Zr5O3 (space group I4/mmm) was studied in r2SCAN, where its mean atomic volume equals 14.9 Å³ per atom.
Within r2SCAN, AuGaHfO3 (space group P21/c) is found to have a mean atomic volume of 13.4 Å³ per atom.
Cu2Nb2SbSi2 (space group Pmmn) (no spin) was studied in r²SCAN+rVV10, where its mean atomic volume equals 15.7 Å³ per atom.
Experimentally, CuFeO2 (R-3m) has a volume of 11.41 Å³/atom (diffraction). cuprous ferrite (space group R-3) was studied in HSE06, where its mean atomic volume equals 15.6 Å³ per atom.
N8Nb4Zr3 (space group Cm) was studied in r2SCAN, where its mean atomic volume equals 11.8 Å³ per atom.
Within r2SCAN, CaMg5P6Zn3 (space group P31m) is found to have a mean atomic volume of 18.9 Å³ per atom.
Within r2SCAN, C2Mn4V5 (space group I4/mmm) is found to have a mean atomic volume of 11.7 Å³ per atom.
BTa3 (space group P4/mbm) was studied in r2SCAN, where its mean atomic volume equals 14.8 Å³ per atom.
Within r²SCAN+rVV10, Sb2SiTe5 (space group P2/m) is found to have a mean atomic volume of 33.3 Å³ per atom.
H3Mn4O8 (space group P-1) was studied in r²SCAN+U, where its mean atomic volume equals 8.6 Å³ per atom.
Within r2SCAN, Co8Ir2Pd9Sn (space group P4/mmm) is found to have a mean atomic volume of 13.7 Å³ per atom.
Within r²SCAN+rVV10, AlSe3Ti (space group Pnma) is found to have a mean atomic volume of 24.1 Å³ per atom.
Within r2SCAN, Mg4N4Ta (space group C2) is found to have a mean atomic volume of 11.8 Å³ per atom.
Within r2SCAN, Sc7Ni3P3S5 (space group Pmm2) is found to have a mean atomic volume of 17.3 Å³ per atom.
Ag6Cu2F32K5Tb (space group P2) was studied in HSE06, where its mean atomic volume equals 16.8 Å³ per atom.
Ca2CoN2Ni (space group P42/mcm) was studied in r2SCAN, where its mean atomic volume equals 14.7 Å³ per atom.